DFT results

Mo3 O12 W1 (space group P1, no. 1), -3% biaxial strain parallel to (001) / PET-OMAD-S (machine-learned potential) / elastic strain energy 5.877 meV/atom / average in-plane stress (σxx + σyy)/2 (tensile > 0) -2.593 GPa
Mn1 Ni4 (space group I4/m, no. 87) / r2SCAN / C13 154.9 GPa / C33 255.5 GPa / C44 134.3 GPa / max. atomic spin moment ms 3.647 Bohr magnetons / Voigt-Reuss-Hill Poisson ratio ν_VRH 0.292 / longitudinal sound velocity vl (polycrystalline) 5.966 km/s [experiment: Ni0.8Mn0.2 (alloy): ordered moment = 0.98 μB (for Mn, 96 K, in 20 kOe field, neutron diffuse scattering)]
Mg1 Te3 Zn2 (space group P-4m2, no. 115) / BEEF-vdW / V/N 32 Å³/atom
Ag1 Cl6 Cs2 Rh1 (space group P-3m1, no. 164), +2% biaxial strain parallel to (10-10) / DD-RSH-CAM+SOC / computed lowest direct bandgap 5.376 eV
Cu2InO4 (space group I41/a) / r2SCAN / V/N 10 Å³/atom
Cu1 Ga1 Se1 Te1 (space group I2₁2₁2₁, no. 24) / HISS / computed energy band gap 1.7 eV [experiment: Cu1 Ga1 Se1 Te1 (I-42d): band gap = 1.4 eV (film, optical transmittance and reflectance)]
AlB2-type chromium diboride, shear strain of +0.75% between the [1-100] and [11-20] directions / LDA / density of states N(E) averaged over approximately EF ± 0.2 eV 0.835 states/eV per atom / Fermi-surface average of vF 2.943 10⁵ m/s / max. atomic spin moment ms 0.000 Bohr magnetons / elastic strain energy 0.260 meV/atom / stress in shear 1.530 GPa / spin polarization ratio near the Fermi energy 48.84 % [experiment: unstrained CrB2 (hexagonal C32 (AlB2-type), P6/mmm): ordered moment = 0.5 μB (single crystal, for Cr, neutron scattering)]
KTlO2 (space group P-3m1) / r2SCAN / lowest zone-center optical phonon frequency (negative if imaginary) 72.98 cm-1 / orientation-averaged phonon thermal conductivity at room temperature 6.341 W/m-K / lattice thermal conductivity perpendicular to the c axis at room temperature 6.605 W/m-K / c-axis phonon thermal conductivity κph at room temperature 5.815 W/m-K / direction-averaged lattice contribution to the thermal conductivity at room temperature with every element isotopically pure 6.360 W/m-K